{"compound": "CsCr5Te8", "space_group": "C2/m", "method": "r2SCAN", "mean atomic volume [Å³/atom]": 28.2}
{"compound": "AuLa3Sb2Te3", "space_group": "Pmmn", "method": "r2SCAN", "mean atomic volume [Å³/atom]": 30.7}
{"compound": "Fe2MnO2F4", "space_group": "Pbcn", "method": "r²SCAN+U+rVV10", "mean atomic volume [Å³/atom]": 11.3}
{"compound": "MnTe2", "space_group": "R-3m", "method": "r²SCAN+rVV10", "net magnetic moment μ [μ_B/atom]": 1.05}
{"compound": "Ag3TcCs4P4", "space_group": "P-43m", "method": "r2SCAN", "net magnetic moment μ [μ_B/atom]": 0.00}
{"compound": "LiSnS2", "space_group": "Fd-3m", "method": "PBEsol", "ρ [g cm⁻³]": 4.18, "density of states at the Fermi level [per eV per atom]": 0.35}
{"compound": "HfLu2CaO6", "space_group": "P2_1", "method": "r²SCANh", "computed VBM–CBM gap [eV]": 6.42}
{"compound": "Nb2ZrB6", "space_group": "P6/mmm", "method": "PBE", "formation energy with respect to competing phases [meV/atom]": 6, "atomization energy per atom [eV per atom]": 7.23, "density of states at the Fermi level [per eV per atom]": 0.26}
{"compound": "Fe2O3", "space_group": "P1", "method": "r²SCAN+U", "heat of formation [eV per atom]": -1.60, "experimental value": "Fe2O3 (R-3c): formation enthalpy = -823.5 kJ/mol (298 K, Kubaschewski thermochemical tables)"}
{"compound": "LaSbF8", "space_group": "P-1", "method": "r2SCAN", "ρ [g cm⁻³]": 3.24, "atomization energy per atom [eV per atom]": 4.59}
{"compound": "AuCs3C4", "space_group": "Pmmm", "method": "HSE06", "computed VBM–CBM gap [eV]": 3.13}
{"compound": "alpha-WB", "space_group": "I4_1/amd", "method": "PBE", "incompressibility [GPa]": 343, "experimental value": "bulk modulus = 381 GPa (powder, radial X-ray diffraction in a diamond anvil cell to 36 GPa)"}
{"compound": "MnNiRb2Br6", "space_group": "Fm-3m", "system": "compare: mixture", "method": "PBE against the same mixture", "E(compound) − E(competing-phase mixture) in DFT-PBE [meV/atom]": 28}
{"compound": "RhLi2F7", "space_group": "C2/c", "method": "HSE06", "computed minimum direct band gap [eV]": 2.03}
{"compound": "AgLuOSe", "space_group": "P4/nmm", "method": "r²SCAN+rVV10", "computed derivative of the energy gap with respect to ln V [eV]": -3.26, "band gap pressure coefficient [meV per GPa]": 35.9, "computed dE_g^dir/d ln V [eV]": -3.08}
{"compound": "CsFeS2", "space_group": "I-42d", "method": "PBE", "max. atomic moment [μ_B]": 2.89, "saturation magnetisation μ_0M_s [T]": 0.00, "energy of the lowest non-ferromagnetic order relative to the ferromagnetic state [meV per magnetic atom]": -511}
{"compound": "MnYCsSe3", "space_group": "Cmcm", "method": "r²SCAN+rVV10", "net magnetic moment μ [μ_B/atom]": 0.00}
{"compound": "KAl(OH)4", "space_group": "I41/a", "method": "r2SCAN", "ρ [g cm⁻³]": 2.00, "atomization energy per atom [eV per atom]": 4.29}
{"compound": "ordered MnSb0.5As0.5", "space_group": "P-3m1", "method": "r2SCAN", "heat of formation [eV per atom]": -0.30}
{"compound": "L21 AlNbNi2", "method": "PBE", "computed VBM–CBM gap [eV]": 0.00, "experimental value": "band gap = 0 eV (a metal, no gap)"}
{"compound": "Mn2NaRbO4", "space_group": "Pmmn", "method": "r²SCAN+rVV10", "max. atomic moment [μ_B]": 3.22, "saturation magnetisation μ_0M_s [T]": 0.00, "energy of the lowest non-ferromagnetic order relative to the ferromagnetic state [meV per magnetic atom]": -64.6}
{"compound": "LiGeBO3", "space_group": "P2_1", "method": "HSE06", "heat of formation [eV per atom]": -1.98}
{"compound": "PbMgLi2", "space_group": "Fm-3m", "method": "PBE", "heat of formation [eV per atom]": -0.26}
{"compound": "Mn2CuO4", "space_group": "Imma", "method": "r2SCAN", "mean atomic volume [Å³/atom]": 10.3, "experimental value": "Mn2CuO4 (Fd-3m): volume = 10.25 Å³/atom (diffraction)"}